| crystal | symmetry | theory | formation energy [eV per atom] | experimental value |
|---|---|---|---|---|
| HfRuRhSn | #119 | r2SCAN | -0.7 | - |
| PtAs2 | Pa-3 | PBE0 | -0.7 | formation enthalpy -176 kJ/mol (at 298 K, from decomposition pressures by torsion effusion) |
| Ba6IrSe2I3 | #12 | r2SCAN+rVV10 | -1.7 | - |